Computed values

ordered CdS<sub>0.2</sub>Te<sub>0.8</sub> (Imm2, No. 44)
functional: HSE06 hybrid DFT
calculated smallest direct gap: 1.334 eV

HfO<sub>2</sub> (hafnium oxide) (Pmn2<sub>1</sub>, No. 31)
functional: HSE06 hybrid DFT
calculated smallest direct gap: 5.723 eV
measured: HfO2 (phase not stated): smallest direct gap = 5.9 eV

LaInF6 (Fm-3m)
functional: vdW-DF3-opt1
calculated smallest direct gap: 6.009 eV

Sr2BiTaO6 (Fm-3m)
functional: PBEsol+SOC
calculated smallest direct gap: 1.789 eV

Cd<sub>3</sub>BeSe<sub>2</sub>Te<sub>2</sub> (Pmm2, No. 25), same cell size and shape as BeHg<sub>3</sub>Se<sub>2</sub>Te<sub>2</sub>
functional: HSE06 hybrid DFT
calculated smallest direct gap: 1.501 eV

Si<sub>2</sub>ClF<sub>5</sub> (I4mm, No. 107)
functional: SCAN0
calculated smallest direct gap: 6.574 eV

zincblende boron nitride, under uniaxial strain of -1.5% in the [111] direction, other dimensions fixed
functional: r2SCAN meta-GGA
calculated smallest direct gap: 9.422 eV
measured: BN (hexagonal (layered), P63/mmc): smallest direct gap = 6.42 eV (film, 300 K, photocurrent excitation spectroscopy)

CsI<sub>3</sub> (cesium triiodide) (R-3m, No. 166)
functional: r2SCAN meta-GGA
calculated smallest direct gap: 2.119 eV
measured: CsI3 (Pnma): band gap = 1.79 eV (single crystal)

AlLaH<sub>6</sub> (Fm-3m, No. 225)
functional: PBEsol+SOC
calculated smallest direct gap: 2.448 eV

Al<sub>3</sub>PAsSb (C222<sub>1</sub>, No. 20)
functional: PBE0+SOC
calculated smallest direct gap: 2.384 eV

GaS (gallium(II) sulfide) (R-3m, No. 166), +0.75% [11-20]/[0001] shear strain
functional: DFT-LDA
calculated smallest direct gap: 1.417 eV
measured: GaS (3-layer polytype, R-3m): band gap = 2.55 eV (film, room-temperature photoluminescence)

InS (Pnnm), +0.5% biaxial strain in the (100) plane
functional: r2SCAN+rVV10
calculated smallest direct gap: 1.973 eV
measured: unstrained InS (orthorhombic, Pnnm): smallest direct gap = 2.58 eV (single crystal, 10 K, optical absorption)

GaB<sub>2</sub>NP<sub>2</sub> (P3m1, No. 156)
functional: HSE06 hybrid DFT
calculated smallest direct gap: 1.987 eV

La<sub>3</sub>O<sub>4</sub>I (P4/mmm, No. 123), same cell size and shape as La<sub>3</sub>O<sub>4</sub>At
functional: HSE06 hybrid DFT
calculated smallest direct gap: 4.107 eV

stannite ZnCu<sub>2</sub>SiTe<sub>4</sub> (I-42m, No. 121), at 3 gigapascals
functional: evGW0@r2SCAN
calculated smallest direct gap: 1.098 eV
measured: ZnCu2SiTe4 (stannite, I-42m) at ambient pressure: band gap = 1.47 eV (300 K, direct)

SnCaNaK (F-43m, No. 216)
functional: HSE06 hybrid DFT
calculated smallest direct gap: 1.500 eV